Calculated properties

* InBiS2 (P2_1/m), (010) slab, 11.1 Å thick film: HSE (remark: doubtful: it includes the strain energy of another functional's geometry) surface energy per unit area 0.21 J m-2
* K2MnH6 (Fm-3m), (110) surface, 8.6 Å film: r²SCAN VBM depth below vacuum 5.93 eV
* Sc6NiGa2 (P-62m), neutral v_{Sc} center (14-fold site), 27 atoms per supercell: r²SCAN (remark: doubtful) DOS near E_F (about ±0.4 eV) 0.832 states/eV per atom, spin polarisation near the Fermi level 28.26 %, net μ_spin per cell 5.375 μB
* Na2NbVS4 (P-6m2), Ti_{V} center, 1-in-4 replacement: GGA-PBEsol (remark: doubtful) net μ_spin per cell 0.121 μB, max. atomic spin moment m_s 0.031 μB
* CaLa2Zn (P4/mmm), neutral v_{Ca} center, 32 atoms per supercell: r²SCAN mean outward relaxation of the nearest neighbours around the defect -0.025 Å, largest atomic shift in the host crystal 0.160 Å
* Y3Se2 (R-3c), (10-11) slab, 8.5 Å thick film: GGA-PBEsol work function 3.13 eV
* ordered Rb0.8K0.2H (R-3m), Ca_{Rb} center (site 2 of 2), 1-in-12 replacement: HSE calculated largest gap near E_F 3.769 eV, calculated occupied-unoccupied gap 0.000 eV
* VPt2SSe5 (Cm), sheet, 1 layer: r²SCAN max. atomic spin moment m_s 1.250 μB
* Pb2Sn2SeTe3 (Cmmm): r²SCAN calculated VBM–CBM gap 0.00 eV
* La3Ga5SnO14 (P321): GGA-PBEsol calculated largest gap near E_F 3.426 eV, calculated occupied-unoccupied gap 3.426 eV; vs measured: band gap 4.6 eV (UV-vis absorption edge)
* Rb2MgCl2Br2 (I4/mmm), neutral v_{Br} center, supercell size: 35 atoms, reference: pure elements: PET-OMat-S (machine-learned potential) defect formation energy 3.23 eV
* natisite-type Na2TiGeO5, In_{Ge} center, 1-in-4 replacement: r²SCAN calculated largest gap near E_F 3.914 eV, calculated occupied-unoccupied gap 0.000 eV
* ordered In0.75Al0.25N (R-3m), (11-20) slab, 8.0 Å thick film: PBEsol+D3 work function 4.37 eV
* Mo3S2Se3Te (Cm): r2SCAN+D3(BJ) mean atomic volume 20.4 A^3/atom
* Mn3Ga2Al (Cmmm), (100) slab, 5.7 Å thick film: HISS DOS near E_F (about ±0.2 eV) 0.272 states/eV per atom, spin polarisation near the Fermi level 4.63 %, max. atomic spin moment m_s 4.277 μB
* Pt2Ag3 (P4_2/m), (001) slab, 8.0 Å thick film: EAM (force field) surface energy per unit area 1.49 J m-2
* Cu3PSe4 (Pmn21): r2SCAN0 calculated largest gap near E_F 1.921 eV, calculated occupied-unoccupied gap 1.921 eV; vs measured: band gap 1.35 eV (optical band gap)
* HfPd6In (P4/mmm), neutral In_{Pd} center (next to 4 In and 8 Pd), supercell size: 32 atoms, reference: pure elements: HSE (remark: doubtful: it includes the strain energy of another functional's geometry) defect formation energy 0.08 eV
* CsUAgSe3 (Cmcm), neutral v_{U} center, supercell size: 36 atoms, reference: pure elements: GGA-PBEsol defect formation energy 2.62 eV
* TaMo3S7Se (P3m1), As substituting for Se, 1 in 4: rVV10 substitutional energy 1.41 eV
* BaCuCrTe3 (P2_1/m), (010) slab, 6.3 Å thick film: r²SCAN work function 3.87 eV
* barium nickel trioxide (BaNiO3) (P6_3mc), Pd_{Ni} center, 1-in-6 replacement: HSE calculated largest gap near E_F 3.324 eV, calculated occupied-unoccupied gap 3.324 eV
* Sr2Mn2OSe2F2 (I4/mmm), P substituting for Se, 1 in 8: r²SCAN (remark: doubtful) net μ_spin per cell 0.014 μB, max. atomic spin moment m_s 4.065 μB
* Mn2CoAl (F-43m), Sn_{Co} center, 1-in-8 replacement: SevenNet-l3i5 (machine-learned potential) substitutional energy 1.85 eV
* MgCd2HgTe4 (R3m): PET-OMat-S (machine-learned potential) formation energy per atom -0.49 eV atom⁻¹
* Li14MnCuO9 (P3), neutral v_{Li} center (site 3 of 6), 25 atoms per supercell: GGA-PBEsol (remark: doubtful: a reported test of magnetic order or of stability may not show what is said of it) largest atomic shift in the host crystal 1.128 Å
* Hf2CSi (P6_3/mmc), (11-20) slab, 4.9 Å thick film: r²SCAN surface energy per unit area 2.35 J m-2
* AgCu4F8 (C2/m): r²SCAN (remark: doubtful: the average over energy may be far from the value at the Fermi level itself, and can even change the other way) DOS near E_F (about ±0.4 eV) 0.368 states/eV per atom, spin polarisation near the Fermi level -100 %
* SrAs (Immm), (100) slab, 6.9 Å thick film: rev-vdW-DF2 calculated VBM–CBM gap 0.00 eV
* Mg7In (Fm-3m), neutral v_{In} center, 64 atoms per supercell: r²SCAN (remark: doubtful) DOS near E_F (about ±0.4 eV) 0.377 states/eV per atom
* Al (Immm): GGA-PBEsol DOS near E_F (about ±0.4 eV) 0.424 states/eV per atom
* ordered AlAs0.875Sb0.125 (Cm), neutral v_{As} center (site 1 of 7), 48 atoms per supercell: HSE calculated largest gap near E_F 0.621 eV, calculated occupied-unoccupied gap 0.000 eV